Simulation summary

At the r2SCAN meta-GGA level, Sc5In4Tl (space group P4/mmm) shows a formation energy from the elements of -0.5 eV atom⁻¹.

According to DFT (PBEsol), Sc2TiO5 (space group Cmcm) (+2.4% biaxial strain in the (001) plane) (remark: doubtful: two programs disagree under PBEsol) has an electron effective mass m* of 3.80 m0.

At the r2SCAN+SOC level, Cs2CrBr6 (space group Fm-3m) (+3% uniaxial strain along [110]) shows a net spin moment of 0.3 μ_B/atom.

At the HSE06 hybrid DFT level, ordered Mg0.4Cd0.6Se0.2Te0.8 (space group Cm) shows a computed min. direct gap of 2.029 eV.

According to HSEsol, Ag2ZnSiSe2Te2 (space group C2) (on the lattice of Ag2CdSiSe2Te2) has a computed electronic band gap of 0.9 eV.

According to GAM, Ta4RuCo7 (space group P2/m) (+2.4% biaxial strain in the (001) plane, other dimensions held) has a net spin moment of 0.8 μ_B/atom.

At the PET-OMat-S (machine-learned potential) level, MnNi2P (space group P4/mmm) shows a G_Hill of 66.41 GPa, an E_Hill of 175.1 GPa, a C11 of 207.8 GPa, a C12 of 111.6 GPa, a C13 of 136.5 GPa and a C33 of 299.8 GPa.

According to r2SCAN-L, FeIr2Al4 (space group I4/mmm) has a V/N of 14 A^3/atom.

According to r2SCAN+rVV10, C8H8OSe2 (space group P-1) (at 0.5 GPa) has a V/N of 10 A^3/atom.

According to DFT (PBEsol), ordered Mg0.25Cd0.25Hg0.5Se (space group Fmm2) has a V/N of 28 A^3/atom.

According to DFT (PBEsol), scheelite-type BaWO4 (started as C2/c) (remark: doubtful: a label or description may not fit the structure that was computed) has a G_Hill of 25.18 GPa, an E_Hill of 66.65 GPa, a C11 of 97.95 GPa, a C12 of 59.33 GPa and a C13 of 43.79 GPa.

According to HSE06 hybrid DFT, Co3AgCu4 (space group Cm) (remark: doubtful: the cells may be in different spin or electronic states, so their differences needn't come from the stated change) has a DOS near E_F (about ±0.2 eV) of 0.260 states/eV per atom, a spin polarization near the Fermi level of -16.14 % and a maximum atom-resolved spin moment of 2.256 Bohr magnetons.

According to HSE06 hybrid DFT, MnRuZn4 (space group Immm) (remark: not the ground state) has a net spin moment of 0.7 μ_B/atom.

At the rev-vdW-DF2 level, ZrMo2O8 (space group P-3m1) (-2% uniaxial strain along [11-20]) shows a computed min. direct gap of 3.115 eV.

At the PET-MAD-S 1.6 (machine-learned potential) level, IrAuS4 (space group P2/m) shows a V/N of 19 A^3/atom.

According to DFT-LDA, InCu2Sb (space group P21/m) has a DOS near E_F (about ±0.2 eV) of 0.320 states/eV per atom.

At the r2SCAN0 level, 3R-CuAlO2 shows a computed min. direct gap of 4.989 eV.

According to HSE06 hybrid DFT, TiW2Ga3 (space group Cmmm) (remark: without LO-TO splitting) has a highest Γ-point phonon frequency of 301 cm-1.

At the r2SCAN meta-GGA level, Ti3Re8Al (space group P3m1) (+3% biaxial strain in the (0001) plane) shows a strain perpendicular to the (0001) plane of -2.763 %.

At the DFT (PBEsol) level, Cd2Ge2PBi2As (space group P1) (P1 order with 50% unlike pairs) shows a relative energy E_rel (reference: C2 ordering) of -9.452 meV/atom.

In experiments on WSe2 (1H monolayer, P63/mmc), the hole mass is 0.4 m_e (monolayer, doped, scanning SET compressibility). At the GFN1-xTB (tight binding) level, 2H-WSe2 (space group P6_3/mmc) (+2.25% shear strain between [11-20] and [1-100]) shows a directionally averaged hole effective mass (harmonic mean) of 0.770 m0, an energy difference ΔE with respect to the unstrained lattice of 2.362 meV/atom and a σ_shear of 1.782 GPa.

According to r2SCAN meta-GGA, ordered CdS0.25Se0.75 (space group Pmm2) (on the lattice of Hg4SSe3) has an avg. NN distance r_NN of 2.624 Å and a ⟨d⟩ from the Cd site to its 4 NNs of 2.650 Å.

According to r2SCAN meta-GGA, RhSn2 (space group Pnma) has a DOS near E_F (about ±0.4 eV) of 0.448 states/eV per atom and a ΔE (vs. Fddd phase) of 75.27 meV/atom.

According to PET-MAD-S 1.6 (machine-learned potential), Mg2PbHg4Te7 (space group R3m) has a formation energy from the elements of -0.5 eV atom⁻¹.